First-principles data

Task: estimate the r²SCAN+D3(BJ) result for ZrS₂ (R-3m, No. 166) ((0001)-plane biaxial strain: +0.5%) (remark: without LO-TO splitting).
Answer: top zone-centre optical mode 349 cm^-1
When unstrained ZrS2 (1T trigonal (phase I), P-3m1) is measured, the highest zone-centre phonon is 332.7 cm⁻¹ (powder, Raman scattering).

Q: What does DFT (LDA) give for Cr3Si-type PtTa₃ (remark: without LO-TO splitting)?
A: The top zone-centre optical mode is 235 cm^-1.

Task: estimate the DFT-r2SCAN result for InBa₂ (I4/mcm, No. 140) (remark: without LO-TO splitting).
Answer: top zone-centre optical mode 91 cm^-1

Q: What does PET-OMat-S (machine-learned potential) give for ordered Cs₁.₅Rb₀.₅Te (P-4m2, No. 115) (+1.5% biaxial strain in (001), no Poisson relaxation) (remark: without LO-TO splitting)?
A: The top zone-centre optical mode is 71 cm^-1.

Q: What does PET-OMat-S (machine-learned potential) give for Sn₇Pd₅ (I4mm, No. 107) (remark: without LO-TO splitting)?
A: The top zone-centre optical mode is 185 cm^-1.

Task: estimate the PET-OMAD-S (machine-learned potential) result for RhRuTa₂ (Fm-3m, No. 225) (remark: without LO-TO splitting).
Answer: top zone-centre optical mode 154 cm^-1

Task: estimate the DFT-PBEsol result for AlNb₅ (Cmmm, No. 65) (remark: without LO-TO splitting).
Answer: top zone-centre optical mode 319 cm^-1

Q: What does HISS give for InAgPdCo (Pmmm, No. 47) (remark: without LO-TO splitting)?
A: The top zone-centre optical mode is 192 cm^-1.

Q: What does DFT-PBEsol give for Ga₂AlInP₄ (Amm2, No. 38) (at the lattice parameters of InAlGa₂As₄) (remark: without LO-TO splitting)?
A: The top zone-centre optical mode is 353 cm^-1.

Q: What does DFT-r2SCAN give for VBiO5 (C2/c) (+1.5% biaxial strain in the (001) plane) (remark: without LO-TO splitting)?
A: The top zone-centre optical mode is 896 cm^-1.

Q: What does DFT-HSE06 give for Cd₂MgS₂Te (P3m1, No. 156) (at a pressure of 3 GPa) (remark: without LO-TO splitting)?
A: The top zone-centre optical mode is 320 cm^-1.

Task: estimate the PET-OMat-S (machine-learned potential) result for TiZr₄HfN₆ (P4mm, No. 99) (remark: without LO-TO splitting).
Answer: top zone-centre optical mode 606 cm^-1